First-principles data

* Ba$_{2}$MgIr$_{2}$Ga (space group Ibam, No. 72), Mössbauer hyperfine parameters of 193Ir: r2SCAN meta-GGA quadrupole splitting (Ir) -1.09 mm/s, field gradient Vzz (Ir) -6.29 ×10²¹ V/m², field gradient's asymmetry (Ir) 0.87
* amorphous Fe91Ta9: r2SCAN meta-GGA (remark: a learned potential made the glass) Young's modulus 153.145 GPa
* Ni3AuZn2 (space group P4/mmm): r2SCAN meta-GGA field gradient Vzz (Au) 2.18 ×10²¹ V/m², field gradient's asymmetry (Au) 0.00, quadrupole coupling size (Au) 28.8 MHz, highest NQR line (Au) 14.4 MHz
* AuSO$_{4}$ (space group Pbca, No. 61), Mössbauer hyperfine parameters of 197Au: r2SCAN+rVV10 quadrupole splitting (Au) 0.69 mm/s, field gradient Vzz (Au) 6.30 ×10²¹ V/m², field gradient's asymmetry (Au) 0.42
* KNaOsCl$_{6}$ (space group P312, No. 149): r2SCAN+rVV10 field gradient Vzz (Os) -36.2 ×10²¹ V/m², field gradient's asymmetry (Os) 0.83, quadrupole coupling size (Os) 752 MHz, highest NQR line (Os) 417 MHz
* Ba$_{3}$Sr$_{2}$Ti$_{5}$O$_{15}$ (space group C2/m, No. 12), on the r2SCAN structure: G0W0@r2SCAN, plus r2SCAN's shift by spin-orbit coupling theoretical least direct gap 3.37 eV [observed: Ba0.6Sr0.4TiO3 (alloy, Pm-3m): smallest direct gap 3.55 eV (film, optical transmission)]
* Na$_{2}$Au$_{2}$Si (space group C2/c, No. 15), Mössbauer hyperfine parameters of 197Au: r2SCAN meta-GGA quadrupole splitting (Au) 3.77 mm/s, field gradient Vzz (Au) 35.0 ×10²¹ V/m², field gradient's asymmetry (Au) 0.29
* Sr₂ZrIrO₆ (space group I4/m), 193Ir Mössbauer effect: r2SCAN meta-GGA quadrupole splitting (Ir) -0.94 mm/s, field gradient Vzz (Ir) -6.07 ×10²¹ V/m², field gradient's asymmetry (Ir) 0.00
* RbAu$_{4}$Ga$_{4}$ (space group I4/m, No. 87): r2SCAN meta-GGA field gradient Vzz (Au) 34.1 ×10²¹ V/m², field gradient's asymmetry (Au) 0.11
* SrCa$_{2}$Te$_{3}$ (space group P-3m1, No. 164), hole carriers: HSE06 + SOC Seebeck coefficient at 300 K (doping 1e+21 per cm³) 21 μV/K
* Zn$_{4}$MnTe$_{5}$ (space group I-4, No. 82): r2SCAN+rVV10 rms displacement at 298 K (Zn, c) 0.126 Å, rms displacement at 298 K (Zn, perpendicular to c) 0.126 Å, rms displacement at 298 K (Mn, c) 0.125 Å, rms displacement at 298 K (Mn, perpendicular to c) 0.126 Å, rms displacement at 298 K (Te, c) 0.109 Å, rms displacement at 298 K (Te, perpendicular to c) 0.109 Å
* Ir5ZnIn2B2 (space group P4/mbm), neutral Zn vacancy, Zn-rich: r2SCAN meta-GGA (remark: ends as In on Zn's site beside a vacancy of In) formation energy 0.65 eV
* MoO$_{3}$/PtO$_{2}$ heterobilayer: r2SCAN+rVV10 spacing 2.539 Å, interface dipole -0.018 eV
* Sr$_{4}$AsNTe (space group Cmcm, No. 63): r2SCAN + SOC (remark: The undoped crystal's own electrons and holes change the coefficient by 10 μV/K or more up to 10¹⁹ per cm³ at 900 K, and the second set's often at heavier doping and lower temperature too. Those values hang on the gap, and on giving electrons and holes the same relaxation time. r2SCAN usually makes a gap too narrow. HSE06 gives these bands a gap of 1.13 eV) undoped Seebeck coefficient (300 K) -298 μV/K
* CrRh$_{3}$ (space group P6$_{3}$/mmc, No. 194): r2SCAN + SOC magnetic anisotropy constant 0.32 MJ/m³, magnetic anisotropy energy 0.11 meV per magnetic atom
* Ba$_{2}$VN$_{3}$ (space group Cmce, No. 64), W-on-vanadium substitution, in the growth that favours it most: r2SCAN with HSE06 band edges (remark: further charges may be stable) formation energy with Fermi level at valence band top (charge +1) -1.91 eV, formation energy with Fermi level at valence band top (charge 0) 0.44 eV
* SrAuSbTe$_{3}$ (space group P2$_{1}$/m, No. 11), Mössbauer hyperfine parameters of 197Au: r2SCAN+rVV10 quadrupole splitting (Au) -0.61 mm/s, field gradient Vzz (Au) -5.28 ×10²¹ V/m², field gradient's asymmetry (Au) 0.76
* BiZrIrO$_{6}$ (space group P-31c, No. 163), Mössbauer hyperfine parameters of 193Ir: r2SCAN meta-GGA quadrupole splitting (Ir) 1.50 mm/s, field gradient Vzz (Ir) 9.71 ×10²¹ V/m², field gradient's asymmetry (Ir) 0.00
* Mg$_{2}$VN$_{3}$ (space group Cmc2$_{1}$, No. 36), O-on-N substitution, site 8b at 0.15 0.18 0.58, in the growth that favours it most: r2SCAN with HSE06 band edges (remark: further charges may be stable) formation energy with Fermi level in mid gap 0.28 eV
* Ca$_{3}$Ni$_{6}$Si$_{2}$ (space group Im-3m, No. 229): r2SCAN meta-GGA volume 15.3 Å³/atom
* GeSi3 (space group P-4m2): r2SCAN meta-GGA (remark: signs depend on the cell's orientation) ions' part of the Pockels coefficient (r13) 0.02 pm/V, ions' part of the Pockels coefficient (r51) 0.03 pm/V
* Co$_{2}$Pd (space group P-3m1, No. 164): r2SCAN + SOC magnetic anisotropy constant 0.27 MJ/m³, magnetic anisotropy energy 0.031 meV per magnetic atom, magnetic anisotropy field 0.53 T, magnetic hardness parameter 0.45, bound on the energy product 318 kJ/m³
* YBiSe$_{3}$ (space group R3m, No. 160): r2SCAN+rVV10 rms displacement at 298 K (Y, c) 0.106 Å, rms displacement at 298 K (Y, perpendicular to c) 0.085 Å, rms displacement at 298 K (Bi, c) 0.124 Å, rms displacement at 298 K (Bi, perpendicular to c) 0.101 Å, rms displacement at 298 K (Se, c) 0.105 Å, rms displacement at 298 K (Se, perpendicular to c) 0.096 Å
* RbZr$_{2}$(PO$_{4}$)$_{3}$ (space group R-3c, No. 167), at 300 K: r2SCAN meta-GGA lattice thermal conductivity 1.7 W/(m K), isotopically pure lattice thermal conductivity 1.7 W/(m K), lattice thermal conductivity in 100 nm grains 1.6 W/(m K), lattice thermal diffusivity 0.89 mm²/s, heat capacity weighted anharmonic linewidth percent of frequency 3.3
* K2Ce(PO4)2 (space group I41/amd), on the r2SCAN structure: G0W0@HSE06 theoretical least direct gap 4.43 eV [observed: K2Ce(PO4)2 (P21/c): band gap 2.46 eV (optical absorption)]
* InGaAsP (space group R3m, No. 160): r2SCAN+rVV10 rms displacement at 298 K (In, c) 0.104 Å, rms displacement at 298 K (In, perpendicular to c) 0.115 Å, rms displacement at 298 K (Ga, c) 0.098 Å, rms displacement at 298 K (Ga, perpendicular to c) 0.097 Å, rms displacement at 298 K (As, c) 0.094 Å, rms displacement at 298 K (As, perpendicular to c) 0.109 Å
* Ag$_{2}$AuGa (space group Pnma, No. 62): r2SCAN meta-GGA field gradient Vzz (Au) 20.4 ×10²¹ V/m², field gradient's asymmetry (Au) 0.26, quadrupole coupling size (Au) 270 MHz, highest NQR line (Au) 136 MHz
* Pb(111)/single-layer α-In$_{2}$Se$_{3}$ (octahedral In down) junction: r2SCAN+rVV10 change of vacuum level on adding the sheet 0.016 eV
* PuOs$_{3}$B$_{2}$ (space group P6/mmm, No. 191): r2SCAN meta-GGA field gradient Vzz (Os) 18.6 ×10²¹ V/m², field gradient's asymmetry (Os) 0.45, quadrupole coupling size (Os) 387 MHz, highest NQR line (Os) 200 MHz
* Rh$_{0.125}$Ge$_{0.875}$Se (space group Pnma, No. 62), disordered solid solution: r2SCAN+rVV10 (remark: The cell didn't keep the structure that is given, since its layers have bonded to each other (one Rh-Se contact between them has closed from 3.13 to 2.43 Å), so its values are those of a distorted form) formation energy -0.18 eV/atom
* I4/mmm TiGa3(001) on F-43m InP(100): r2SCAN+rVV10 (remark: this method failed a lab check: work of separation) work of separation 2.15 J/m²
* Ca$_{5}$Sb$_{2}$As (space group Pnma, No. 62): r2SCAN+rVV10 formation energy -1.27 eV/atom